formula  symmetry  case  method  remark  largest spin moment on one atom [μB]  experiment
cubic Ni8N  Fm-3m  +1.5% uniaxial strain parallel to [001]  HSE  doubtful: the run may have ended in a false, metastable or unconverged electronic or spin state  1.009  -
NiWO4  P2/c  -  r²SCAN  not the ground state  1.677  ordered moment = 2.25 μB (for Ni, by neutron diffraction, on a single crystal)